Computed values

1. GeHf2S2Si in P-4m2, no. 115: PET-OMat-S (machine-learned potential) formation energy -1.09 eV/atom
2. BaO6SnSrTi in F-43m, no. 216, (001)-plane biaxial strain: -3%: LDA volume 12.1 Å³/atom
3. RhNiAl2 in P4/mmm: r2SCAN density of states within about 0.2 eV of the Fermi level 0.418 states/eV per atom, mean Fermi velocity 4.844 10⁵ m/s
4. AlGaIn2O6 in R3, no. 146: PBEsol formation energy -2.06 eV/atom
5. IrNi2PtSi4 in Pm, no. 6, (100)-plane biaxial strain: -2%: PBE volume 13.4 Å³/atom
6. Sn in P6_3/mmc, no. 194: PET-MAD-S 1.6 (machine-learned potential) (remark: without LO-TO splitting) highest zone-center phonon frequency 183 cm-1; vs expt.: Sn (beta-Sn, body-centred tetragonal, I41/amd): highest zone-centre phonon = 125.1 cm⁻¹ (300 K, Raman scattering)
7. Mn2O6TiZr in R3, no. 146, (0001)-plane biaxial strain: +3.6%: HSE06 (remark: not the ground state) calculated band gap 2.41 eV
8. PtSi3Sm in I4mm, no. 107, (001)-plane biaxial strain: -0.5%: PBE density of states within about 0.2 eV of the Fermi level 1.756 states/eV per atom, spin polarisation near the Fermi level 83.79 %, largest spin moment on one atom 5.391 μB, energy relative to the unstrained cell 0.500 meV/atom, mean in-plane stress, positive in tension -0.818 GPa
9. CdH4MgO4, two-dimensional crystal, both in-plane lattice constants changed by +2%: HSE06@PBE electron affinity 1.42 eV
10. KS3SeTeY3 in P-6, no. 174: PBEsol density 2.867 g/cm³, mean distance to the nearest neighbour 2.651 Å, lattice constant a 9.750 Å, lattice constant c 4.282 Å, mean distance from the K site to its 3 nearest neighbours 2.867 Å
11. AlAs5Ga7P3 in Cm, no. 8: GFN1-xTB (tight binding) (remark: without LO-TO splitting) highest zone-center phonon frequency 385 cm-1
12. CoGe2 in Cmce: SevenNet-l3i5 (machine-learned potential) volume 14.7 Å³/atom
13. Cl4Cs6O in R-3c, no. 167, (0001)-plane biaxial strain: -2%: PBE strain normal to the (0001) plane 1.151 %
14. O8SiZr3 in Amm2, no. 38: SevenNet-l3i5 (machine-learned potential) volume 11.4 Å³/atom
15. C15 ZrV2 in Fd-3m, -3.6% biaxial strain in the (001) plane: AM05 density of states within about 0.2 eV of the Fermi level 1.740 states/eV per atom, energy relative to the unstrained cell 12.39 meV/atom, mean in-plane stress, positive in tension -4.617 GPa
16. Mo3ReS5Se3 in P3m1, no. 156: optB88-vdW net magnetic moment 0.00 μB/atom